PW91 predicts that orthorhombic dimolybdenum carbide has an average DOS within approximately ±0.4 eV of the Fermi level of 0.585 states/eV per atom.
r2SCAN gives orthorhombic Ti3Sn (+1% uniaxial strain along [010]) a maximum distance from Ti to its first-shell neighbors of 3.089 Å and a strain averaged over the two transverse directions of -0.298 %.
PBE gives TiSiN (#109) (+1.6% biaxial strain in the (001) plane, other dimensions held) a magnetization M of 0.22 μB per atom.
In experiments on PdSn4 (Ccce), the volume is 23.55 Å³/atom (diffraction). PBE gives PdSn4 (#68) a V/N of 25.6 Å³ per atom.
r2SCAN gives strontium aluminum tantalate (Sr2AlTaO6) (#123) (at 2 GPa) a V/N of 12.0 Å³ per atom.
r2SCAN predicts that Nb3WO8 (#65) (-2% biaxial strain in the (010) plane) has a V/N of 11.3 Å³ per atom.
RPBE gives LiPdO6Cl (#149) (remark: doubtful) a reciprocal of the direction-averaged inverse hole effective mass of 6.364 m0.
WC gives TiWCN (R3m) (at 12 GPa) a V/N of 9.7 Å³ per atom.